Computed values

With r²SCAN+rVV10, we obtain for In5As3S3 (Pmm2, orthorhombic) a compression modulus of 37 GPa.
With HSE06, we obtain for chalcopyrite copper indium sulfide (I-42d, tetragonal) a calculated minimum direct energy gap of 1.19 eV and a calculated fundamental gap including spin–orbit effects of 1.18 eV. As measured, CuInS2 (I-42d) has a band gap of 1.53 eV (chalcopyrite, single crystal, 300 K, spectroscopic ellipsometry) and a band gap of 1.57 eV.
Calculations on a neutral O vacancy in SrLa7Cu4Sn4O24 (Pm, monoclinic) with r²SCAN yield a vacancy-induced Δμ_tot of 0.00 μ_B.
With r²SCANh, we obtain for AgIn2SbTe2 (I-4m2, tetragonal) a calculated Eg of 0.57 eV.
With r²SCAN+U+rVV10, we obtain for nickel tungstate (P2_1/c, monoclinic) a shear modulus of 95 GPa and a Young's modulus of 244 GPa.
With r²SCAN, we obtain for eta-Ti3N2 (R-3m) (no spin) an atomic volume of 11.2 Å³/atom.
With HSE06, we obtain for Ba4GeP4 (P-43n, cubic) a calculated Eg of 1.67 eV.
Calculations on ThSiO4 (P21/c) with HSE06 (on a learned potential's structures, which DFT didn't relax again where its forces were small, with any size correction from that potential's own relaxations, and in HSE06's lattice) yield a lowest barrier to long-range interstitial Cu migration with the HSE06 hybrid functional of 1.94 eV.
Calculations on LiInSi2O6 clinopyroxene (gap: HSE06, wavelength: 589, thickness: 500) with an independent-particle absorption spectrum (r²SCAN, shifted to HSE06's gap) yield a calculated absorption onset relative to the band gap of 0.23 eV, a refractive index at 589 nm of 1.68 and a birefringence (λ = 589 nm) of 0.022.
Calculations on an interstitial N atom in In4SbAs3 (P-43m, cubic) with the study of a defect (r²SCAN+rVV10, against HSE06's band edges) yield a defect formation enthalpy at mid-gap EF under the growth conditions most favourable to the defect of 3.40 eV and a midgap interstitial formation energy E_form relative to the elemental phase of 2.37 eV.
Calculations on a (1 1 1)-oriented surface of Zr2Zn2In (P4/mbm, tetragonal) with r²SCAN (remark: perhaps lowered by a distortion) yield an E_surf of 1.68 J/m².
Calculations on SbAs3Se6 (P2_1/m, monoclinic) with DD-RSH-CAM with spin-orbit coupling yield a calculated difference between the lowest direct and fundamental band gaps (E_dir − Eg) in DD-RSH-CAM of 0.14 eV.
Calculations on NaCu7Sb8F48 (Fm-3m, cubic) with r²SCAN (remark: the magnetic order is undecided) yield a maximum on-site magnetic moment of 0.07 μ_B and a saturation magnetisation μ_0M_s of 0.00 T.
Calculations on K2TcN3 (Cmcm, orthorhombic) with r²SCAN yield a calculated minimum direct energy gap of 0.73 eV.
With HSE06, we obtain for potassium orthovanadate (I-42m, tetragonal) a calculated minimum direct energy gap of 5.54 eV.
Calculations on CdAlSbTe (Pmn2_1, orthorhombic) with HSE06+D3 yield a calculated Eg of 2.06 eV.